Computed values

When intermetallic SrCaSn in Pnma, no. 62 is calculated with r2SCAN, the bulk elastic modulus is 32 GPa.
We ran r2SCAN on Sc2Zr2Ta7C9 in R-3m and found that its calculated electronic band gap is 0.0 eV.
When ordered Hg₀.₅Zn₀.₅As₂ in C2, no. 5 is calculated with QSGW, the calculated electronic band gap is 1.1 eV.
When a (001) slab of Ca₅Fe₆O₁₄ (calcium iron oxide) in Cmc2₁, no. 36 is calculated with r2SCAN (remark: may be polar), the γ_surf is 1.2 J m-2.
We ran r2SCAN on V5Si3 in I4/mcm and found that its crystallographic density Dx is 5.48 g/cc, its decomposition energy (negative if stable) is -74 meV per atom, its E_coh is 5.29 eV/atom and its electronic DOS g(EF) is 0.58 per eV per atom. When it is measured, the density is 5.27 g/cm³ (specific gravity).
When Li₂Mn₂GeO₅ in P2₁, no. 4 is calculated with r2SCAN, the formation energy from the elements is -2.0 eV/atom.
We ran r2SCAN on D022-TiGa₃ (nonmagnetic calculation) and found that its mean atomic volume is 15 Å³/atom. Measurements on TiGa3 (I4/mmm) find a volume of 15.67 Å³/atom (diffraction).
When La3NiBSe7 in P63 is calculated with HSE06, the calculated minimum direct band gap is 2.23 eV.
We ran r²SCAN+rVV10 on NiCo₃S₄ (nickel cobalt sulfide) in P4̄2m, no. 111 and found that its formation energy from the elements is -0.4 eV/atom.
When TiIr₂O₆ (titanium iridium oxide) in P2₁/c, no. 14 is calculated with r2SCAN, the formation energy from the elements is -1.7 eV/atom.
When FeP3N6 in P63mc is calculated with r²SCAN+rVV10, the mean atomic volume is 15 Å³/atom.
When AlVBO₄ in Imma, no. 74 is calculated with r2SCAN, the mean atomic volume is 8 Å³/atom.
When WAlCN in Pnnm, no. 58 is calculated with r2SCAN, the calculated electronic band gap is 0.4 eV.
When a (100) slab of ordered Zr₀.₅Ti₀.₅O₂ in Pca2₁, no. 29 is calculated with r2SCAN, the ionization potential is 7.6 eV.
We ran r2SCAN on CaSn₂Se₄F₂ in R3̄m, no. 166 and found that its formation energy from the elements is -1.6 eV/atom.
When CeTm₂O₄ (cerium thulium oxide) in Pnma, no. 62 is calculated with r²SCAN+U, the formation energy from the elements is -3.7 eV/atom.